Computed values

Calculations on the (11-20) surface plane of AlIn3P4 (P3m1) (film 8.1 angstroms in thickness) with HSE06@PBE yield a theoretical band gap of 2.45 eV. Experimentally, AlIn3P4 (alloy, P63mc) has a band gap of 2.05 eV (nanostructure, 300 K, cathodoluminescence).
With PBEsol, we obtain for a neutral Cu interstitial in Ag2ZnO4 (I41/amd) (28-atom cell) (remark: doubtful: the moment doesn't fit the electron count, so bands are partly filled on this k-mesh) a net spin moment of the cell of 0.692 μB and a largest spin moment on one atom of 0.225 μB.
With LDA, we obtain for a two-dimensional crystal of Sb2SSeTe (R3m) (3L) a theoretical smallest direct gap of 0.188 eV.
With PBEsol, we obtain for the (010) surface of CrSb2 (Pnnm) (6.8 Å film) a mean distance to the nearest neighbour of 2.717 Å, a distance between the film's outermost nuclei of 5.976 Å and a shortest distance between two atoms of 2.693 Å.
Calculations on Ba_K (next to 6 Cl) in K4Cl3Br (R-3m) (+1% biaxial strain in the (0001) plane (cubic {111}), 1 in 16 substituted) with PBEsol yield a theoretical widest gap near the Fermi level of 4.246 eV and a theoretical gap between filled and empty levels of 0.000 eV.
With MACE-MPA-0 (machine-learned potential), we obtain for Al5Cu2Ni2Ir (Cm) a bulk modulus of 127 GPa.
Calculations on the (110) surface plane of body-centered tetragonal Sn (I4/mmm) (film 5.0 angstroms in thickness) with PBEsol (remark: doubtful: it includes the strain energy of another functional's geometry) yield a surface energy of 0.38 J/m2. In the lab, Sn (I41/amd) shows a mean surface energy of 0.673 J/m² (at melting point, in vacuum, zero creep).
Calculations on W_Hf in cubic Laves phase V2Hf (25% W substitution) with r2SCAN yield a density of states within about 0.4 eV of the Fermi level of 1.665 states/eV per atom.